GGA-PBE gives wurtzite HgS (-2.4% uniaxial strain along [11-20]) an average volume per atom of 26.8 A^3/atom. As measured, unstrained HgS (F-43m) has a volume of 25.05 Å³/atom (diffraction).

SevenNet-l3i5 (machine-learned potential) predicts that Ga4AlN5 in R-3m has an average volume per atom of 9.5 A^3/atom.

rev-vdW-DF2 gives HgZnTe2 in P3m1 (remark: without LO-TO splitting) a maximum zone-center phonon frequency (no LO-TO splitting) of 199 cm^-1.

GGA-PBE gives GaAl3P2Sb2 in R3m a ΔHf of -0.27 eV/atom.

r²SCAN gives a sheet of BiI3 an average electron effective mass of 0.48 m0.

rigid-ion Morse (force field) predicts that cubic BaZrO3 in Pm-3m (started as P4mm) has an average volume per atom of 14.8 A^3/atom. Measurements on it find a volume of 14.73 Å³/atom (diffraction).

GGA-PBE gives LaGaSc2O6 in R3 (remark: doubtful) an orientationally averaged effective hole mass (harmonic average) of 2.004 m0.

GGA-PBE predicts that ZrNbN2 in P4/mmm (-2.4% biaxial strain in the (110) plane) has an average volume per atom of 11.0 A^3/atom.

EAM (force field) predicts that Co3Fe in C2/m has an average volume per atom of 11.2 A^3/atom.

WC predicts that CoAg2Cu5 in P3m1 (-0.75% uniaxial strain along [1-100]) has an average volume per atom of 12.8 A^3/atom.

PBE+D2 predicts that L12 TiZn3 has a N(E) within ~0.2 eV of EF of 0.771 states/eV per atom and an avg. Fermi velocity vF of 3.647 10⁵ m/s.

GGA-PBE gives ZnWO3 in C2/m a ρ_calc of 8.458 g/cm³, a mean nearest-neighbor separation of 1.953 Å, a length of lattice vector a of 13.72 Å, a b-axis length of 2.899 Å, a c-axis length of 6.184 Å and an interaxial angle β in the conventional cell of 108.4 deg.